First-principles data

Crystal  Space group  Case  Theory  Remark  Result  measured
fcc Pd  -  (111) facet, 17.9 Å slab  GGA-PBEsol  -  work function 5.36 eV  work function = 5.55 eV ((111) face)
InP  -  film, in (110) orientation,, slab thickness of about 13 Å  GGA-PBEsol  -  electron affinity 4.24 eV  -
Li₄CaMgSi₂  R3m, no. 160  (112̄0) facet, 11.2 Å slab  GGA-PBEsol  -  calculated band gap 0.21 eV  -
MgZnSi2N4  Pc  C substituting for N (site 4 of 4), 1 in 16  GGA-PBE  -  net spin moment of the cell 1 μB; largest spin moment on one atom 0.491 μB  -
Pd3Zn  P63/mmc  (0001) surface, 4.5 Å film  GGA-PBE  -  work function 4.92 eV  -
Sn₂GeSe₆  P3̄1m, no. 162  -  PBE+D3(BJ)  -  lowest optical phonon at the zone centre (negative if imaginary) 48.84 cm⁻¹  -
SnSi₇  Pm, no. 6  neutral Si-on-Sn antisite defect (SiSn), (001) biaxial strain ε = -1% (a {10-10} plane of the underlying hexagonal structure), 32 atoms per cell  GGA-PBEsol  -  mean outward shift of the defect site's first shell of neighbours -0.177 Å; largest shift of a host atom 0.179 Å  -
Ru₄Co₃  R3̄m, no. 166  (112̄0) facet, 6.5 Å slab  GGA-PBEsol  -  work function 4.59 eV  -
Sn₂SiGe₃N₈  Pm, no. 6  -  GGA-PBEsol  doubtful  hole mass (harmonic mean over directions) 3.550 m_e  -
Cd₂STe  R3m, no. 160  neutral Te-on-S antisite defect (TeS), 28-atom simulation cell  HSE  -  calculated widest gap near the Fermi level 1.185 eV; calculated gap between filled and empty levels 1.185 eV  -
CdZnO₂  P3m1, no. 156  N-for-O substitution (NO) (next to 1 Cd and 3 Zn), 1/18 substitution  GGA-PBEsol  doubtful: the moment doesn't fit the electron count, so bands are partly filled on this k-mesh  net spin moment of the cell 0.856 μB; largest spin moment on one atom 0.212 μB  -
PbTiO₃  Cmm2, no. 35  ε_biaxial = +1%, strain plane (110)  HSE  -  calculated widest gap near the Fermi level 3.232 eV; calculated gap between filled and empty levels 3.232 eV  -
Ba₂PCl  R3̄m, no. 166  -  LDA  -  lattice constant a 4.556 Å; lattice constant c 21.87 Å  a = 4.631, c = 22.71 Å (diffraction)
AuSn4  -  (001) film, about 10 Å thick, with Sb for the outermost Sn  GGA-PBEsol  doubtful  density of states within about 0.2 eV of the Fermi level 0.338 states/eV per atom  -
TaNb3  Fm-3m  (110) surface, 9.4 Å film  WC  -  density of states within about 0.2 eV of the Fermi level 1.365 states/eV per atom  -
rhombohedral CrCl₃  -  -  rev-vdW-DF2  -  calculated band gap 1.60 eV  optical gap = 1.76 eV (single crystal, low-temperature absorbance)
Na₂LiF₃  P3̄m1, no. 164  Mn-for-Li substitution (MnLi), 1/4 substitution  PW91  doubtful: the moment doesn't fit the electron count, so bands are partly filled on this k-mesh  net spin moment of the cell 4.375 μB; largest spin moment on one atom 4.194 μB  -
theta-Al₂O₃  -  (100) facet, 5.8 Å slab  r²SCAN  -  ionization potential 7.35 eV  -
Ta₄SeS  P4mm, no. 99  -  PBE+D3(BJ)  -  lattice constant a 3.332 Å; lattice constant c 9.287 Å; density 13.45 g/cm³; mean distance to the nearest neighbour 2.636 Å; mean spacing of the layers 9.287 Å  -
C15 ScNi₂  -  Ti-for-Sc substitution (TiSc), 1/8 substitution  GGA-PBE  -  lattice constant a 6.892 Å; mean distance from the doped site to its 16 nearest neighbours 2.860 Å; change in volume per atom -1.115 %  -
SrPbF4  R-3m  (11-20) surface, 6.2 Å film  GGA-PBEsol  -  surface energy 0.45 J/m²  -
Si₃C₂Ge  I4̄m2, no. 119  -  GGA-PBE  -  volume 13.4 Å³ per atom  -
CdI2-type MgI2  P-3m1  sheet, 1 layer  rVV10  -  cleavage energy 0.25 J/m²  -
Na₃Sb  Immm, no. 71  -  GGA-PBEsol  -  shear modulus (Hill average) 12.26 GPa; Young's modulus (Hill average) 31.31 GPa; Poisson's ratio (Hill average) 0.277; longitudinal speed of sound in a polycrystal 3.594 km/s; transverse speed of sound in a polycrystal 1.995 km/s; elastic Debye temperature 224.1 K  -